Computed values

Cd<sub>2</sub>ZnSeTeS (Cc) by HISS => electron band mass 0.14 m₀
Ti6MoW3Al2 (I4mm) by EAM (force field) (remark: doubtful: it relaxed to a cell whose proportions differ from the given one's by over 8%) => bulk modulus 146 GPa
Pd3PtSn4 (Pm) by r²SCAN+SOC => density of states within about 0.2 eV of the Fermi energy 0.249 states/eV per atom
Ba<sub>2</sub>CdB<sub>2</sub>O<sub>6</sub> (C2/m), [010] axis strained uniaxially by +3% by AM05 => relative permittivity ε<sub>r</sub> (electronic contribution, averaged over directions) 3.606, long-wavelength refractive index n<sub>∞</sub> averaged over polarisation directions 1.899
Ca<sub>5</sub>VO<sub>6</sub> (calcium vanadium oxide) (C2/m), [010] axis strained uniaxially by -2% by HSE06 (remark: not the ground state) => a 5.795 Å, b-axis length 9.795 Å, c-axis lattice parameter 5.786 Å, crystal density 3.722 g/cc, nearest-neighbor distance averaged over all atoms 2.297 Å, shortest V nearest-neighbour distance 2.267 Å
V-Cr-Ni compound VCrNi<sub>8</sub> (P4/m) by MACE-MPA-0 (machine-learned potential) => volume 11.1 Å^3/atom
InB3Sb4 (P-4m2) by r2SCAN => volume 21.7 Å^3/atom
Mg<sub>2</sub>HgZn<sub>2</sub>Te<sub>5</sub> (magnesium mercury zinc telluride) (R3m) by r2SCAN => electron band mass 0.11 m₀
CuInI<sub>4</sub> (copper indium iodide) (I-4) by PET-OMat-S+D3(BJ) (machine-learned potential) => lowest zone-center optical phonon frequency (negative if imaginary) 40.91 1/cm
Rh-Zn-In compound Rh<sub>2</sub>ZnIn (P4/mmm), lattice parameters set to Rh<sub>2</sub>ZnAl values by BEEF-vdW => density of states within about 0.2 eV of the Fermi energy 0.302 states/eV per atom, average v<sub>F</sub> 6.367 10⁵ m/s
ZnAl<sub>2</sub>Se<sub>4</sub> (zinc aluminum selenide) (I-42m), +2% (110) biaxial strain, out-of-plane dimension fixed by PBEsol+U => calculated electronic band gap 1.84 eV; vs experiment: unstrained ZnAl2Se4 (I-4): band gap = 3.52 eV (13 K, optical energy gap)
ScInAl2N4 (R-3m), at 2.5 GPa by DD-RSH-CAM => calculated E<sub>g</sub>^dir 4.068 eV